DFT results

r²SCAN+U predicts that the chromium oxide Cr$_{8}$O$_{21}$ (P-1, No. 2) has a bulk modulus of 29 GPa.

G0W0@HSE06 predicts that MnRh2O4 (Fd-3m) has a least direct gap within one spin by G0W0 from HSE06 of 3.18 eV, a splitting of the conduction edge between the spins by G0W0 from HSE06 of 0.00 eV, a band gap by G0W0 from HSE06 of 3.18 eV and a splitting of the valence edge between the spins by G0W0 from HSE06 of 0.00 eV.

r2SCAN meta-GGA predicts that the barium cerium gold germanide BaCeAu$_{4}$Ge$_{4}$ (P4/mmm, No. 123) has a volume of 21.7 Å³ per atom.

r2SCAN meta-GGA predicts that intermetallic MnFe$_{7}$ (110) (I4/mmm, No. 139) has a surface energy of 2.12 J/m².

r²SCAN+rVV10 gives TlCu(CO$_{3}$)(OH) (P6$_{3}$/m, No. 176) (remark: the magnetic order is undecided) a net moment of 0.12 μB per atom.

r²SCAN+rVV10 gives Zr$_{3}$Nd$_{2}$O$_{8}$Cl$_{2}$ (Pbcn, No. 60) a density of 5.28 g/cm³ and an energy above competing phases of 117 meV/atom.

r²SCAN+D4 gives Sb$_{2}$C$_{4}$O$_{5}$F$_{12}$ (11-1) (C2/c, No. 15) a surface energy of 0.07 J/m².

HSE06 hybrid DFT predicts that the strontium calcium molybdenum oxide Sr$_{2}$CaMoO$_{6}$ (P2$_{1}$/c, No. 14) has a calculated least direct gap of 3.82 eV. Experimentally, Sr2CaMoO6 (P21/c) has an optical gap of 2.7 eV (at room temperature, from the onset of optical absorption).

r2SCAN meta-GGA gives the titanium niobium molybdenum boride Ti$_{3}$Nb$_{2}$MoB$_{4}$ (Amm2, No. 38) a net moment of 0.00 μB per atom.

r²SCAN+U predicts that monoclinic Mo$_{3}$Gd$_{2}$O$_{12}$ (010) has a surface energy of 0.48 J/m².

r2SCAN meta-GGA gives the (331) surface of Rh2MnPb (Fm-3m) a work function of 4.18 eV.

r²SCAN+DMFT on the frontier bands at 600 K predicts that Y2Ru2O7 (Fd-3m) (bands: r2scan, kelvin: 600) has an instantaneous local moment along one axis by DMFT on the frontier bands of 1.97 μB.

r2SCAN meta-GGA gives SnBe$_{2}$GeP$_{4}$ (110) (I-4, No. 82) a surface energy of 1.04 J/m².

r2SCAN meta-GGA predicts that intermetallic Zr$_{2}$Ni$_{2}$Sn (P4/mbm, No. 127) has a shear modulus of 67 GPa and a Young's modulus of 175 GPa.

r2SCAN meta-GGA gives Sc$_{6}$Te$_{2}$Se (21-31) (P-62m, No. 189) a surface energy of 1.10 J/m².

r²SCAN+rVV10 gives the (10-11) surface plane of gold antimonide Au$_{2}$Sb$_{3}$ (R-3m, No. 166) a work function of 4.90 eV.